DFT results

CsCuP₂S₆ (I4/mcm) / HSE06 / calculated least direct gap: 2.41 eV / calculated band gap with spin-orbit coupling: 2.36 eV
BaSc₂O₄ (Cmcm) / PBE0 / calculated least direct gap: 4.99 eV / calculated band gap with spin-orbit coupling: 4.94 eV / density: 5.15 g/cm³ / energy above competing phases: 90 meV/atom
BPO₄NH₃ (P3) / HSE06 / calculated least direct gap: 8.11 eV
Li₃CaLuSiN₄ (P2₁/m) / HSE06 / calculated least direct gap: 3.70 eV / calculated band gap with spin-orbit coupling: 3.25 eV
CsGaSe₂-mC64 / HSE06 / calculated least direct gap: 2.86 eV / calculated band gap with spin-orbit coupling: 2.77 eV / density: 4.57 g/cm³ / energy above competing phases: -46 meV/atom
CuMg₇Zn₈Be₁₅AlTe₃₂ (P-42m) / HSE06 / calculated least direct gap: 2.84 eV
HfOSe (P213) / HSE06 / calculated least direct gap: 4.15 eV
rutile hafnium(IV) oxide (P4₂/mnm) / r2SCAN+rVV10 / calculated least direct gap: 4.53 eV [measured: HfO2 (phase not stated): smallest direct gap 5.9 eV]
Li2MgGeS4 (I-4) / HSE06 / calculated least direct gap: 4.17 eV
K₃OBr (Pnma), spin polarization neglected / r2SCAN+rVV10 / calculated least direct gap: 1.91 eV
Sr₃ScAlN₄ (Pnna) / r²SCAN / calculated least direct gap: 2.21 eV
TlAsO₂ (Pbcm) / HSE06 / calculated least direct gap: 3.22 eV / calculated band gap with spin-orbit coupling: 3.09 eV
SrB2S4 (Cccm) / HSE06 / calculated least direct gap: 3.49 eV / calculated band gap with spin-orbit coupling: 3.46 eV
In6MoO12 (R-3) / HSE06 / calculated least direct gap: 3.72 eV / calculated band gap with spin-orbit coupling: 3.66 eV
orthorhombic bismuth orthoniobate / HSE06 / calculated least direct gap: 4.47 eV / calculated band gap with spin-orbit coupling: 4.10 eV [measured: band gap 3.08 eV (powder, diffuse reflectance); BiNbO4 (P-1): optical gap 3.36 eV (at an unstated temperature, by diffuse reflectance, on a polycrystal)]
SrGdAlO₄ (Cmcm) / HSE06 / calculated least direct gap: 4.72 eV
Hf₃Sn₂O₈ (P2₁/c) / HSE06 / calculated least direct gap: 1.86 eV / calculated band gap with spin-orbit coupling: 1.79 eV
H₂BPO₅ (P1) / HSE06 / calculated least direct gap: 8.75 eV
Li₂Hg₃Cd₆GeTe₄Se₈ (P-4) / r2SCAN+rVV10 / calculated least direct gap: 0.75 eV
aluminum orthoniobate (I4₁md) / HSE06 / calculated least direct gap: 3.67 eV
lanthanum orthoborate (C2/c) / HSE06 / calculated least direct gap: 6.67 eV
Y₂Mo₃N₆ (P6₃/mcm) / r2SCANh / calculated least direct gap: 0.64 eV / calculated band gap with spin-orbit coupling: 0.63 eV / density: 7.09 g/cm³ / energy above competing phases: -68 meV/atom
Ca₅MgO₆ (P-3m1) / HSE06 / calculated least direct gap: 5.91 eV
zinc carbodiimide (I-4m2) / HSE06 / calculated least direct gap: 4.91 eV / density: 3.29 g/cm³ / energy above competing phases: 5 meV/atom